Computed values

Task: estimate the r²SCAN result for trigonal Nb₃WSi₂C₆ [P3m1].
Answer: cell parameter a 3.235 Å, lattice parameter c 16.82 Å, density ρ 6.432 g/cm³ and average nearest-neighbor distance 1.986 Å

Task: estimate the GLLB-SC result for chalcopyrite AgAlS₂ (+1.5% shear strain between [110] and [001]).
Answer: computed band gap 3.76 eV
Measurements on unstrained AgAlS2 (I-42d) find a band gap of 3.13 eV (single crystal, room-temperature gap).

Q: What does SevenNet-0 (machine-learned potential) give for Mg2HfAsO6 [R3]?
A: The G_Hill is 54.63 GPa, the isotropic Young's modulus in the Voigt–Reuss–Hill (VRH) scheme is 136.7 GPa, the C11 is 195.1 GPa, the C12 is 71.95 GPa, the C13 is 39.45 GPa and the C33 is 147.3 GPa.

Q: What does GGA-PBEsol give for orthorhombic Ge₂Si₁₁C [Imm2]?
A: The cell volume per atom is 18.7 A^3/atom.

Task: estimate the r²SCAN-L result for rhombohedral Co₂PtCu₂ [R-3m] (remark: doubtful: it includes the strain energy of another functional's geometry).
Answer: E_f 0.11 eV per atom

Task: estimate the r²SCAN result for Sc8TeS3 [I4mm].
Answer: cell volume per atom 21.9 A^3/atom

Task: estimate the GGA-PBEsol result for monoclinic Y₂TiMoCSi₂ [Cm] (Cm order with 33% unlike pairs).
Answer: cell volume per atom 17.4 A^3/atom

Task: estimate the PET-OMAD-S (machine-learned potential) result for tetragonal CaLiGa₃ [I-4m2] (-3% uniaxial strain along [100]).
Answer: cell volume per atom 18.7 A^3/atom

Q: What does GGA-PBEsol give for tetragonal Ni₅GaP [P4/mmm] (+0.8% biaxial strain in the (100) plane)?
A: The computed band gap is 0.00 eV.

Task: estimate the RS-DDH result for orthorhombic HgCl₂ [Pnma] (+4.5% biaxial strain in the (100) plane, other dimensions held).
Answer: computed band gap 5.76 eV
When unstrained HgCl2 (Pnma) is measured, the band gap is 4.4 eV.

Task: estimate the r²SCAN+rVV10 result for monoclinic Mg₂MnIBr₅ [Cm] (no spin).
Answer: cell parameter a 6.603 Å, length of lattice vector b 11.38 Å, lattice parameter c 6.331 Å, density ρ 4.398 g/cm³ and average nearest-neighbor distance 2.565 Å

Q: What does PBEsol+DMFT give for trigonal Hf₄TiS₅Se₅ [P3m1] (+2% biaxial strain in the (0001) plane)?
A: The largest persistent d-electron local moment in the paramagnet is 0.000 μ_B and the maximum instantaneous local moment of a d shell is 1.421 μ_B.